{"compound": "lithium aluminum selenide", "space_group": "I4/mcm", "method": "HSE", "computed band gap [eV]": 3.34, "measured": "LiAlSe2 (Pna21): band gap 3.6 eV (powder, optical band gap)"}
{"compound": "Ca2ZnNi2", "space_group": "Immm", "system": "-0.8% biaxial strain in the (100) plane", "method": "GGA-PBEsol", "volume [Å³/atom]": 18.3}
{"compound": "intermetallic Nb5Fe", "space_group": "P4/mmm", "method": "HISS", "computed band gap [eV]": 0.00}
{"compound": "Sr2TeCl2", "space_group": "P-3m1", "method": "DFT-LDA", "lowest optical phonon at the zone centre (negative if imaginary) [cm⁻¹]": 86.55}
{"compound": "intermetallic V6Mo", "space_group": "R-3", "system": "(0001) biaxial strain, ε = +1.5%", "method": "GGA-PBEsol", "volume [Å³/atom]": 13.4}
{"compound": "yttrium nickel silicide (YNiSi)", "space_group": "P4/nmm", "method": "GGA-PBEsol", "lowest optical phonon at the zone centre (negative if imaginary) [cm⁻¹]": 115.2}
{"compound": "CaZrSiGeO7", "space_group": "P1", "method": "N12", "remark": "doubtful: it includes the strain energy of another functional's geometry", "formation energy [eV/atom]": -2.82}
{"compound": "indium gallium aluminum arsenide (In3GaAlAs5)", "space_group": "Imm2", "method": "GGA-PBEsol", "bulk modulus [GPa]": 61}